Computed values

formula & symmetry & system & method & result & experiment \\
\hline
BeZn$_3$S$_2$Se$_2$ & Cmm2, No. 35 & under biaxial strain of +1% in the (001) plane, other dimensions fixed & HSE06 & computed direct band gap 3.196 eV & - \\
CaZnOS & P6$_3$mc, No. 186 & ε_[11$\bar{2}$0] = -0.75%, uniaxial & SCAN0 & computed direct band gap 5.050 eV & unstrained CaZnOS (P63mc): band gap 4.27 eV (powder, diffuse reflectance) \\
Sn$_2$TiS$_3$Se$_3$ & P3m1, No. 156 & 2 GPa & sX-LDA & computed direct band gap 0.961 eV & - \\
Cs$_2$HgClBr$_3$ & Immm, No. 71 & - & PBEsol & computed direct band gap 2.144 eV & - \\
AgF$_2$H & P6$_3$/mmc, No. 194 & - & r2SCAN+D3(BJ) & computed direct band gap 1.999 eV & - \\
Y$_3$Sc$_2$Ga$_2$N$_7$ & I4/mmm, No. 139 & - & r2SCAN+D3(BJ) & computed direct band gap 0.598 eV & - \\
SrTiSi$_2$O$_7$ & Cmcm, No. 63 & under uniaxial strain of +1.5% in the [001] direction, other dimensions fixed & HISS & computed direct band gap 6.906 eV; strain energy E$_s$ 2.600 meV/atom; axial stress under uniaxial loading (tensile positive) 4.466 GPa & - \\
AgAlSe$_2$ & P$\bar{4}$m2, No. 115 & under biaxial strain of +2.4% in the (001) plane, other dimensions fixed & r2SCAN & computed direct band gap 1.127 eV & unstrained AgAlSe2 (I-42d): band gap 2.55 eV \\
AgNO$_3$ & P2$_1$2$_1$2, No. 18 & - & HSE06 & computed direct band gap 3.548 eV & - \\
Al2S3 & I41md & - & PBEsol0 & computed direct band gap 4.846 eV & Al2S3 (P61): band gap 4.1 eV \\
In6P5N & C222 & - & HSE06 & computed direct band gap 0.751 eV & - \\
PbZrF$_6$ & Fm$\bar{3}$m, No. 225 & - & HSE06 & computed direct band gap 6.998 eV & - \\
MgSnBr$_6$ & R$\bar{3}$, No. 148 & under biaxial strain of +3% in the (0001) plane, other dimensions fixed & PBEsol & computed direct band gap 1.145 eV & - \\
YLuV$_2$Se$_8$ & I$\bar{4}$, No. 82 & -0.75% biaxial strain parallel to (001) & HSE12 & computed direct band gap 1.159 eV & - \\
alpha-KHF2 & I4/mcm & - & HSE06 & computed direct band gap 9.412 eV & - \\
CuHg2GaSe4 & I-4 & - & HSE06 & computed direct band gap 0.442 eV & - \\
Na$_2$AlH$_5$ & P4/mmm, No. 123 & - & r2SCANh & computed direct band gap 3.356 eV & - \\
MgNbVO$_2$F$_8$ & Cm, No. 8 & ε_[100] = +1.2%, uniaxial & HSE06+D3(BJ) & computed direct band gap 4.795 eV; strain energy E$_s$ 0.321 meV/atom; axial stress under uniaxial loading (tensile positive) 0.567 GPa & - \\
GaAlN$_2$ & P4/nmm, No. 129 & shear strain of +3% between the [110] and [001] directions & r2SCAN & computed direct band gap 2.737 eV & - \\
CdI2-type HfSe$_2$ & - & 2 GPa & HSE06+D3(BJ) & computed direct band gap 1.848 eV & HfSe2 (1T, P-3m1) at ambient pressure: smallest direct gap 2.02 eV (reflectivity) \\
Cu$_2$InGaSe$_2$Te$_2$ & C2, No. 5 & +3% biaxial strain parallel to (001) & B3PW91 & computed direct band gap 0.975 eV & - \\
Ag$_2$SnS$_2$Te & Imm2, No. 44 & - & revPBE0 & computed direct band gap 1.625 eV & - \\
Ca$_3$BiBrCl$_2$ & P4/mmm, No. 123 & - & HSE06 & computed direct band gap 2.559 eV; harmonic average of the effective mass of holes over crystal directions 0.357 mₑ & - \\
2H-YCuO2 & P63/mmc & - & DD-RSH-CAM & computed direct band gap 5.167 eV & - \\
CdHg6Te7 & R3m & - & HISS & computed direct band gap 0.400 eV; harmonic average of the effective mass of holes over crystal directions 0.074 mₑ & - \\
SnZn$_4$Se$_5$ & Imm2, No. 44 & +0.5% biaxial strain parallel to (001) & DD-RSH-CAM & computed direct band gap 1.887 eV & - \\
CO$_2$ & I$\bar{4}$m2, No. 119 & - & r2SCAN+D3(BJ) & computed direct band gap 9.019 eV & - \\
MgCd$_3$Hg$_2$Se$_6$ & P3m1, No. 156 & - & HISS+SOC & computed direct band gap 1.039 eV; harmonic average of the effective mass of holes over crystal directions 0.246 mₑ & - \\
wurtzite InP & P6$_3$mc, No. 186 & -0.8% biaxial strain parallel to (11$\bar{2}$0) & DSH & computed direct band gap 1.478 eV & InP (P63mc): band gap 1.42 eV (nanostructure, 300 K, photoluminescence) \\
Sr$_2$Al$_2$Si$_2$PN$_5$ & P1, No. 1 & - & HSE06 & computed direct band gap 3.821 eV & - \\
ZrS$_3$ & P2$_1$/m, No. 11 & ε_[010] = +3%, uniaxial & rVV10 & computed direct band gap 1.353 eV & unstrained ZrS3 (ZrSe3 type, P21/m): smallest direct gap 2.57 eV (single crystal, E perpendicular to b, optical absorption) \\
YInO$_3$ & Pnma, No. 62 & 1.5 GPa & PBEsol & computed direct band gap 2.833 eV & - \\